formula	symmetry	theory	calculated band gap [eV]	lab value
SrP$_{2}$O$_{6}$	#5	DD-r2SCANH with spin-orbit coupling	9.85	SrP2O6 (amorphous): optical gap 6.8 eV (VUV transmission edge)
BeBaGe	#194	r2SCAN	0.00	-
Si$_{3}$O$_{7}$H$_{2}$	#15	r2SCAN+rVV10	6.37	-
PdCoFe$_{2}$	#166	r2SCAN	0.00	-
BeK$_{5}$O$_{3}$I	#46	HSE06	2.85	-
AlScLi$_{2}$O$_{4}$	#119	HSE06	6.22	-
MgInAlTe4	I-4	HSE06	2.17	-
Cu$_{3}$Ba$_{2}$O$_{4}$Br$_{2}$	#123	r2SCAN+rVV10	0.00	-
Rb2CaCdBr6	#225	DD-RSH-CAM with spin-orbit coupling	5.98	-
AlZnNa$_{2}$F$_{7}$	#74	HSE06	7.37	-
AlAgTi$_{2}$	#139	optB86b-vdW	0.00	-
Li$_{2}$SiSe$_{3}$	#36	r2SCAN+rVV10	2.70	-
VBr$_{5}$	#12	HSE06	1.31	-
VMn2H2	P-3m1	PBEsol	0.00	-
mohite (SnCu$_{2}$S$_{3}$)	-	HSE06	0.58	-
Cd$_{2}$Na$_{3}$Cl$_{7}$	#166	vdW-DF3-opt2	2.72	-
KBe$_{2}$BO$_{3}$F$_{2}$	#155	HSE06	8.40	optical gap 8.45 eV (UV absorption edge)
Ca3AlSb3	Cmce	HSE06	0.94	Ca3AlSb3 (Pnma): band gap 0.65 eV
MgNa$_{2}$Te$_{2}$	#72	HSE06	2.96	-
RhSiTe$_{3}$	#148	HSE06	0.83	-
Cs$_{2}$PoI$_{6}$	#225	DD-RSH-CAM with spin-orbit coupling	2.21	-
PbThF6	Pmma	r2SCAN+rVV10	5.75	-
Al$_{2}$CdSeS$_{3}$	#7	r2SCAN	3.23	-
hexagonal Rb$_{3}$Sb	-	HSE06 with spin-orbit coupling	0.60	Rb3Sb (cubic, Li3Bi type, Fm-3m): band gap 1.0 eV (p-type)